Simulation summary

With PBEsol, we obtain for MnP-type IrSi(100) surface (Pnma) (5.5-Å-thick slab) a mean distance to the nearest neighbour of 2.359 Å, a distance between the film's outermost nuclei of 4.650 Å and a shortest distance between two atoms of 2.349 Å.
With PBE+D3(BJ), we obtain for Hf4S2Se3Te3 (P3m1) a density of states within about 0.4 eV of the Fermi level of 0.200 states/eV per atom.
With MACE-MPA-0+D3(BJ) (machine-learned potential), we obtain for SiGeCO2 (C2221) an energy of formation of -1.2 eV per atom.
Calculations on RbLaF<sub>4</sub>(11-20) surface (R-3m) (6.2-Å-thick slab) with LDA yield a surface energy of 0.5 J/m².
With r2SCAN, we obtain for a neutral F vacancy in ScF3 (Pm-3m) (32-atom cell) a mean outward shift of the defect site's first shell of neighbours of -0.036 Å and a largest shift of a host atom of 0.059 Å.
Calculations on CdZnSSe (P3m1) with PBE yield a lattice constant a of 4.109 Å and a lattice constant c of 13.58 Å.
Calculations on ordered HfSnS<sub>1.5</sub>Te<sub>1.5</sub>Se (Pm) with LDA (remark: doubtful: it includes the strain energy of another functional's geometry) yield an energy of formation of -0.7 eV per atom.
Calculations on an isolated sheet of TaSe<sub>2</sub> (P6<sub>3</sub>/mmc) (2 layers thick) with LDA yield a work function of 5.5 eV. Measurements on TaSe2 (P63/mmc) find a work function of 5.5 eV (film, 4 layers, in-situ ultraviolet photoemission).
Calculations on monoclinic Cd6 S1 Se1 Te4 (Cm, monoclinic) with PBE yield an energy of mixing from Cd3STe2 and Cd3SeTe2 in the Cm structure of 0.132 meV/atom.
With PBEsol, we obtain for a (010) film of TiAl2 (about 12 Å thick, with Co for the outermost Al) a mean distance to the nearest neighbour of 2.613 Å, a height between the outermost atoms of 9.954 Å and a distance from a replaced site to the nearest atom of the rest of the film of 2.470 Å.
Calculations on ordered Ga<sub>0.2</sub>Al<sub>0.8</sub>P<sub>0.4</sub>Sb<sub>0.6</sub>(11-20) surface (R3m) (6.2-Å-thick slab) with PBE+D3 (remark: doubtful: it includes the strain energy of another functional's geometry) yield a surface energy of 0.7 J/m².
With PBE, we obtain for Te<sub>As</sub> in AlAs (sublattice concentration 1/16) (remark: doubtful) a net spin moment of the cell of 0.185 μB and a largest spin moment on one atom of 0.003 μB.
Calculations on a (001) surface slab of Li<sub>4</sub>NH (t ≈ 10 Å, outermost Li atoms replaced with Cu) with PBEsol yield an electron affinity of 4.0 eV.
With PBE, we obtain for Al<sub>3</sub>As<sub>2</sub>Sb(11-20) surface (P3m1) (10.3-Å-thick slab) an electron affinity of 4.4 eV.
With LDA, we obtain for GaSe(10-10) surface (P6<sub>3</sub>/mmc) (6.5-Å-thick slab) (remark: doubtful: it includes the strain energy of another functional's geometry) a surface energy of 0.5 J/m².
Calculations on the (010) surface of CoNiGeSi (Pmc21) (11.6 Å film) with PBEsol yield a mean distance to the nearest neighbour of 2.262 Å, a distance between the film's outermost nuclei of 10.32 Å and a shortest distance between two atoms of 2.216 Å.
Calculations on Li<sub>6</sub>VCl<sub>8</sub> Suzuki phase with LDA yield a largest spin moment on one atom of 2.432 μB.
With PBE+D3(BJ), we obtain for ordered Sn<sub>0.25</sub>Si<sub>0.25</sub>Ge<sub>0.5</sub>(11-20) surface (R3m) (film thickness: 8.2 Å, termination: H) an ionization potential of 4.4 eV.
With HSEsol, we obtain for a sheet of epsilon-InSe (P-6m2) (2 layers) an ionization potential of 6.1 eV.
Calculations on BaSn<sub>3</sub>(0001) surface (P6<sub>3</sub>/mmc) (8.1-Å-thick slab) with PBE+D3(BJ) yield a work function of 3.5 eV.
With vdW-DF-cx, we obtain for hcp Ni(10-10) surface (P6<sub>3</sub>/mmc) (8.5-Å-thick slab) a net moment of 0.6 μB per atom.
Calculations on Pb<sub>3</sub>Cd<sub>2</sub>Te<sub>5</sub> (C2/m) with PBEsol yield an energy of formation of -0.3 eV per atom.
Calculations on Ga<sub>3</sub>PO<sub>7</sub> (R3m) with HSE06 yield a computed band gap of 5.7 eV.
Calculations on a neutral Zn vacancy in MgZnO2 (R-3m) (under +2.4% of biaxial strain in the (0001) plane ({111} on the underlying cubic axes), 28-atom cell, from the pure elements) with SevenNet-l3i5 (machine-learned potential) yield a defect formation energy of 4.2 eV.